Q: What does DFT (PBEsol) give for Sr2In2Bi in Cmmm (remark: without LO-TO splitting)?
A: The ω$_{max}$(Γ) is 171 1/cm.

Q: What does PET-OMat-S (machine-learned potential) give for W2P3 in C2/m (remark: without LO-TO splitting)?
A: The ω$_{max}$(Γ) is 467 1/cm.

Task: estimate the DFT (r2SCAN) result for Sn$_4$PdNiFe$_2$Ta$_4$ in I-4, no. 82.
Answer: V/N 18.1 Å^3/atom

Q: What does DFT (r2SCAN) give for BaSi2 in P4332 (+1.2% biaxial strain in the (001) plane)?
A: The E(ε) − E(0) is 2.187 meV atom⁻¹ and the average in-plane stress (σ$_{xx}$ + σ$_{yy}$)/2 (tensile > 0) is 1.190 GPa.

Task: estimate the hybrid DFT (HSE06) result for Li9Mg2ZnO3 in P-3m1.
Answer: theoretical E$_{gap}$ 0.00 eV

Q: What does DFT (r2SCAN) give for Sn2Ge in Fm-3m?
A: The DOS within ~0.2 eV of E$_F$ is 0.409 states/eV per atom, the average v$_F$ is 9.901 10⁵ m/s, the single-crystal elastic constant C11 is 48.47 GPa, the single-crystal elastic constant C12 is 46.66 GPa and the single-crystal elastic constant C44 is -4.93 GPa.

Q: What does DFT (r2SCAN) give for Nb2Mo5 in I4/mmm (-1.6% uniaxial strain along [110])?
A: The average transverse strain is 0.562 %.

Q: What does r2SCAN+rVV10 give for Mo$_5$WTa$_6$ in Immm, no. 71?
A: The formation enthalpy is -0.18 eV atom⁻¹.

Q: What does DFT (PBEsol) give for Al$_7$PAs$_6$ in R3m, no. 160 (under biaxial strain of +1% in the (0001) plane)?
A: The electron effective mass m* is 0.32 mₑ.

Task: estimate the DFT (r2SCAN) result for ZrPt6Ag in P4/mmm (+2.4% biaxial strain in the (001) plane).
Answer: DOS within ~0.2 eV of E$_F$ 0.900 states/eV per atom, E(ε) − E(0) 13.47 meV atom⁻¹ and average in-plane stress (σ$_{xx}$ + σ$_{yy}$)/2 (tensile > 0) 5.191 GPa

Q: What does DFT-LDA give for HgPb4SSe4 in R3m (remark: doubtful: it includes the strain energy of another functional's geometry)?
A: The formation enthalpy is -0.27 eV atom⁻¹.

Q: What does BLYP give for Ru$_2$BaSiP in I4mm, no. 107?
A: The DOS within ~0.2 eV of E$_F$ is 0.434 states/eV per atom.

Task: estimate the LAK result for Pb$_2$Ca in R-3m, no. 166.
Answer: DOS within ~0.2 eV of E$_F$ 0.176 states/eV per atom and average v$_F$ 4.489 10⁵ m/s

Task: estimate the DFT (r2SCAN) result for W$_5$Mo$_4$ in C2/m, no. 12.
Answer: theoretical density 15.16 g cm⁻³, mean distance to the closest neighbouring atom 2.738 Å, lattice parameter a 9.491 Å, b-axis length 4.479 Å, unit cell dimension c 8.218 Å and β (conventional cell) 125.2 deg

Task: estimate the r2SCAN+D4 result for C$_4$H$_4$N$_8$ in P2$_1$/c, no. 14.
Answer: electron effective mass m* 1.64 mₑ

Task: estimate the SevenNet-l3i5 (machine-learned potential) result for MgCu2SiS4 in Pmn21 (+0.5% biaxial strain in the (001) plane).
Answer: E(ε) − E(0) 0.363 meV atom⁻¹ and average in-plane stress (σ$_{xx}$ + σ$_{yy}$)/2 (tensile > 0) 0.611 GPa

Task: estimate the DFT (PBEsol) result for ordered Cd$_{0.25}$Mg$_{0.5}$Zn$_{0.25}$S in P3m1, no. 156.
Answer: single-crystal elastic constant C13 44.59 GPa, single-crystal elastic constant C33 106.7 GPa, single-crystal elastic constant C44 16.61 GPa, Poisson's ratio (Voigt–Reuss–Hill average) 0.357, polycrystalline longitudinal sound velocity 5.199 km s⁻¹ and S-wave velocity of the polycrystalline material 2.451 km s⁻¹

Task: estimate the DFT (r2SCAN) result for Cr$_7$V in P4/mmm, no. 123.
Answer: theoretical density 7.481 g cm⁻³, mean distance to the closest neighbouring atom 2.460 Å, lattice parameter a 4.022 Å, unit cell dimension c 5.693 Å and average Cr-site bond length (8 nearest neighbors) 2.463 Å

Task: estimate the MEAM (force field) result for Fe$_{15}$Pt in Pm-3m, no. 221 (-1% uniaxial strain parallel to [001]).
Answer: E(ε) − E(0) 0.620 meV atom⁻¹ and uniaxial tensile stress (negative in compression) -1.680 GPa

Task: estimate the Stillinger-Weber (force field) result for zinc sulfide in P3m1, no. 156.
Answer: V/N 19.7 Å^3/atom
As measured, ZnS (8-layer polytype, P63mc) has a volume of 19.71 Å³/atom (diffraction).

Task: estimate the DFT (PBEsol) result for lead metaantimonate in P-31m, no. 162 ([1-100] axis strained by +1.5%, remaining dimensions unchanged) (remark: without LO-TO splitting).
Answer: ω$_{max}$(Γ) 629 1/cm

Q: What does DFT (r2SCAN) give for Sn$_2$AlAu$_4$Ag in Pmm2, no. 25?
A: The DOS within ~0.2 eV of E$_F$ is 0.307 states/eV per atom.

Task: estimate the DFT (r2SCAN) result for Cd3Mg2Se4Te in Imm2.
Answer: formation enthalpy -0.99 eV atom⁻¹

Task: estimate the DFT (PBEsol) result for manganese selenate in Cmcm, no. 63.
Answer: net spin moment 0.83 μB per atom

Task: estimate the PET-OMat-S (machine-learned potential) result for copper(I) tetracyanoborate in P-43m, no. 215 (+2% equibiaxial strain in (110), other strain components zero).
Answer: E(ε) − E(0) 5.219 meV atom⁻¹ and average in-plane stress (σ$_{xx}$ + σ$_{yy}$)/2 (tensile > 0) 2.543 GPa

Task: estimate the DFT (PBEsol) result for Sn2Cd2S3Te in P4mm (on the lattice of Pb2Cd2S3Te).
Answer: DOS within ~0.2 eV of E$_F$ 0.073 states/eV per atom

Q: What does v2-sregTM give for HgPbS in P3m1?
A: The median of the optical transition energies is 2.773 eV.

Q: What does PET-OMAD-S (machine-learned potential) give for HfPd4Ga3 in R-3m?
A: The lowest q = 0 optical phonon frequency ν$_{opt}$ (minus sign if imaginary) is 58.60 1/cm.

Q: What does sX-LDA give for Hg$_2$PdK$_2$Cl$_8$ in C2/m, no. 12 (under biaxial strain of -1.5% in the (100) plane)?
A: The theoretical min. direct gap is 3.345 eV.

Q: What does DFT (PBEsol) give for VScO3 in P63/mmc?
A: The DOS within ~0.2 eV of E$_F$ is 0.867 states/eV per atom, the electron spin polarization in an energy window around E$_F$ is 100 % and the max. atomic spin moment m$_s$ is 1.929 Bohr magnetons.

Task: estimate the hybrid DFT (HSE06) result for MoZrS$_2$Te$_2$ in P-6m2, no. 187 (cell parameters taken from TiMoS$_2$Te$_2$).
Answer: DOS within ~0.2 eV of E$_F$ 0.543 states/eV per atom

Task: estimate the hybrid DFT (HSE06) result for Mn$_8$Ge in I4/mmm, no. 139 (under biaxial strain of -1.6% in the (001) plane).
Answer: theoretical E$_{gap}$ 0.00 eV